Calculated properties

We ran PW91 on PdCoO2 delafossite and found that its theoretical Eg is 0.00 eV. Experiment gives it a band gap of 0 eV (delafossite, metallic, no gap).
We ran revPBE on La4Rh3 [I-43d] and found that its theoretical Eg is 0.00 eV.
We ran DFT (PBE) on ordered Sc0.25Al0.75N [P3m1, #156] and found that its theoretical Eg is 3.06 eV.
We ran LAK on TaNbCN [P3m1, #156] and found that its theoretical Eg is 0.00 eV.
We ran DFT (PBEsol) on B2NP [R3m] (remark: doubtful: the gap is so narrow that the bands may be crossed or inverted) and found that its theoretical Eg is 0.07 eV.
We ran DFT (PBEsol) on Cu2In2S3Se [C2, #5] (in the Cu2Ga2S3Se lattice) and found that its theoretical Eg is 0.25 eV. When CuInS1.5Se0.5 (alloy, I-42d) is measured, the band gap is 1.3 eV (film, spray pyrolysis).
When Be3CaO4 [I-42m, #121] is calculated with PBEsol+U, the theoretical Eg is 4.94 eV.
We ran DFT-LDA on ordered SnS0.75Te0.25 [R-3m, #166] and found that its theoretical Eg is 0.00 eV.
We ran PBEsol+D3(BJ) on Ga3PAsSb [P3m1, #156] and found that its theoretical Eg is 0.00 eV.
We ran DFT-LDA on ordered In1.5Al0.5O3 [R3, #146] and found that its theoretical Eg is 1.70 eV.
When GaInAl2N4 [P4/mmm, #123] (at 2 GPa) is calculated with HSE06@PBE, the theoretical Eg is 2.44 eV.
We ran DFT (PBE) on HfZrCo6B [P4mm] (-3.6% biaxial strain in the (100) plane, other dimensions held) and found that its theoretical Eg is 0.00 eV.
We ran DFT-LDA on Zn2BiBr [R3m, #160] and found that its theoretical Eg is 0.00 eV.
When PTaO4 [Cmmm, #65] (uniaxial strain ε = +3% along [010]) is calculated with DFT (PBE), the theoretical Eg is 0.00 eV.
We ran revPBE on potassium orthostannate [P-1, #2] and found that its theoretical Eg is 2.53 eV.
We ran GW (G0W0 from LDA) on ordered W0.5Mo0.5S2 [P-6m2, #187] (+1% (0001) biaxial strain) and found that its theoretical Eg is 1.25 eV. When unstrained W0.5Mo0.5S2 (alloy, P63/mmc) is measured, the band gap is 1.4 eV (photoluminescence at ambient conditions).
When Ti3Mo3Al2C4 [P-3m1, #164] (at 12 GPa) is calculated with TPSS, the theoretical Eg is 0.00 eV.
When ordered Ta0.25Nb0.75W [Cmmm, #65] is calculated with WC, the theoretical Eg is 0.00 eV.
We ran TPSS on Au2In [P6_3/mmc, #194] and found that its theoretical Eg is 0.00 eV.
When AlBN2 [P-6m2, #187] is calculated with DFT-LDA, the theoretical Eg is 2.36 eV.
We ran PW91 on Li3Ge [Fm-3m, #225] (in the In3Ge lattice) and found that its theoretical Eg is 0.00 eV.
When ZnIn2HfO6 [P-6m2] is calculated with DFT (PBE), the theoretical Eg is 0.00 eV.
When ScInGaN3 [C2/c, #15] is calculated with DFT (PBEsol), the theoretical Eg is 1.49 eV.
We ran DFT (PBE) on a sheet of BiSbTe3 (+2% biaxial strain in its plane) and found that its theoretical Eg is 0.63 eV.